3R-tantalum diselenide
functional: PBE+D3(BJ)
average volume per atom: 21.2 Å3/atom
measured: TaSe2 (P63/mmc): volume 21.67 Å³/atom (diffraction)

W2C (space group Pbcn), +2.4% uniaxial strain along [001]
functional: PET-MAD-S 1.6 (machine-learned potential)
average volume per atom: 12.6 Å3/atom

manganese telluride (space group #225)
functional: GGA-PBEsol
remark: not the ground state
density ρ: 6.936 g cm⁻³
⟨dNN⟩: 2.796 Å
lattice parameter a: 5.591 Å
⟨dNN⟩ (Te site, 6-fold coordination): 2.796 Å
measured: MnTe (hexagonal, P63/mmc): density 6 g/cm³ (298 K)

CrMnO₄ (space group #65), 15 GPa
functional: DFT-LDA
DOS near EF (about ±0.2 eV): 0.479 states/eV per atom
spin polarization around the Fermi energy: -50.71 %
largest local magnetic moment (spin contribution): 2.098 μ_B

Al2AsSb (space group P-4m2)
functional: GGA-PBE
incompressibility: 57 GPa

NbW2Mo3 (space group C2/m), +1.6% biaxial strain in the (010) plane
functional: r²SCAN
maximum first-shell bond length around tungsten: 2.802 Å
lattice strain Δd/d0 of the (010) planes: -1.502 %

Ga₆S₃Se₂Te, nanosheet
functional: GGA-PBEsol
direction-averaged hole mass mh (harmonic mean): 0.249 m_e

Sr2AlNbO6 (space group P4/mmm)
functional: MACE-MPA-0 (machine-learned potential)
G_Hill: 97.29 GPa
modulus of elasticity (Hill average): 242.2 GPa
Hill-averaged Poisson ratio: 0.245
polycrystalline longitudinal sound velocity: 7.452 km/s
polycrystalline transverse sound velocity: 4.332 km/s
Debye temperature derived from elastic moduli: 616.1 K

silicon pyrophosphate (space group #14)
functional: GGA-PBEsol
average volume per atom: 9.5 Å3/atom
measured: SiP2O7 (P63): volume 11.48 Å³/atom (diffraction)

Ti₅Zr (space group #187)
functional: GGA-PBEsol
lattice parameter a: 2.941 Å
lattice parameter c: 14.11 Å
density ρ: 5.192 g cm⁻³
⟨dNN⟩: 2.835 Å
shortest Zr nearest-neighbour distance: 2.941 Å
maximum first-shell bond length around zirconium: 3.059 Å

tin monoxide, nanosheet, in-plane strain: -1%, biaxial
functional: GGA-PBE
remark: without LO-TO splitting
highest-frequency Γ mode without LO–TO splitting: 515 1/cm

MgMnSSe (space group Pmm2)
functional: GGA-PBE
remark: not the ground state; without LO-TO splitting
highest-frequency Γ mode without LO–TO splitting: 313 1/cm

tetragonal lead titanate (space group #99), +1.2% (100) biaxial strain
functional: PW91
calculated bandgap energy: 1.96 eV

SnSe2, sheet, +1.2% uniaxial strain in its plane, at right angles to a shortest lattice vector
functional: HSE06@PBE
VBM depth below vacuum: 6.51 eV

SSeZn₂ (space group #115), +2.4% [001] uniaxial strain, lateral dimensions fixed
functional: PBEsol+U
total energy per atom referenced to zero strain: 2.233 meV per atom
uniaxial stress σ (positive in tension): 2.314 GPa

CuFe₆Sn₄ (space group #166)
functional: PET-OMat-S (machine-learned potential)
incompressibility: 91 GPa

NbTe₄W (space group #187)
functional: rev-vdW-DF2
density ρ: 8.347 g cm⁻³
⟨dNN⟩: 2.771 Å
lattice parameter a: 3.620 Å
lattice parameter c: 13.80 Å
⟨dNN⟩ (Nb site, 6-fold coordination): 2.794 Å

NaCl-type cesium iodide, +1.5% (001) biaxial strain
functional: r²SCAN
remark: without LO-TO splitting
highest-frequency Γ mode without LO–TO splitting: 65 1/cm
measured: unstrained CsI (Pm-3m): highest zone-centre phonon 63.71 cm⁻¹ (measured phonon dispersion)

AlCrFeZn (space group #99)
functional: SCAN
remark: doubtful: it includes the strain energy of another functional's geometry
E_f: -0.07 eV atom⁻¹

ClI₃Li₄ (space group #156)
functional: PBE+D3(BJ)
average volume per atom: 27.7 Å3/atom

Al₂Ga (space group #139), 2.5 GPa
functional: GGA-PBEsol
lowest optical phonon frequency at Γ (imaginary shown as negative): 95.49 1/cm

cubic Sr2NiWO6 (space group Fm-3m)
functional: GGA-PBEsol
lattice parameter a: 7.845 Å
density ρ: 7.067 g cm⁻³
⟨dNN⟩: 2.098 Å
measured: Sr2NiWO6 (tetragonal double perovskite, I4/m): density 6.97 g/cm³ (powder, nanostructure, 292 K, X-ray density, nanocrystalline, 49 nm crystallites, XRD Rietveld refinement)

Mg7ZnO8 (space group P2/m), at 3 GPa
functional: GGA-PBE
effective mass of electrons: 0.35 m_e

ReRu (space group #221)
functional: optB86b-vdW
remark: doubtful: it includes the strain energy of another functional's geometry
E_f: 0.58 eV atom⁻¹

CdHg₃SeTe₃ (space group #123)
functional: MACE-MPA-0 (machine-learned potential)
E_f: -0.11 eV atom⁻¹

Al₅AsP₄ (space group #44)
functional: WC
direction-averaged hole mass mh (harmonic mean): 0.436 m_e

L12 Ni3Fe (space group Pm-3m), +1% biaxial strain in the (001) plane
functional: LAK
DOS near EF (about ±0.2 eV): 0.515 states/eV per atom
mean carrier speed at the Fermi energy: 3.979 10⁵ m/s
spin polarization around the Fermi energy: -52.10 %
largest local magnetic moment (spin contribution): 3.334 μ_B
total energy per atom referenced to zero strain: 1.847 meV per atom
mean in-plane normal stress in the tension-positive convention: 2.145 GPa
measured: unstrained Ni3Fe (Pm-3m): ordered moment 3 μB (for Fe, ordered alloy, approximate value, neutron scattering)

GeSeSnTe (space group #160), +1.5% (0001) biaxial strain
functional: GGA-PBEsol
lattice parameter a: 4.240 Å
lattice parameter c: 20.55 Å
density ρ: 6.196 g cm⁻³
⟨dNN⟩: 2.870 Å
shortest Ge nearest-neighbour distance: 2.873 Å
maximum first-shell bond length around germanium: 2.988 Å

GeSn (space group #156), -1.2% (0001) biaxial strain
functional: GGA-PBEsol
lattice parameter a: 4.257 Å
lattice parameter c: 14.32 Å
density ρ: 5.654 g cm⁻³
⟨dNN⟩: 2.599 Å
shortest Sn nearest-neighbour distance: 2.622 Å
maximum first-shell bond length around tin: 2.795 Å

KO₆TaTi₂ (space group #99)
functional: HSEsol
remark: not the ground state
largest local magnetic moment (spin contribution): 1.193 μ_B

O₆Pb₂TiZr (space group #124)
functional: GGA-PBEsol
remark: without LO-TO splitting
highest-frequency Γ mode without LO–TO splitting: 812 1/cm

BiCr₂MoO₈ (space group #12)
functional: PBE+U
largest local magnetic moment (spin contribution): 2.970 μ_B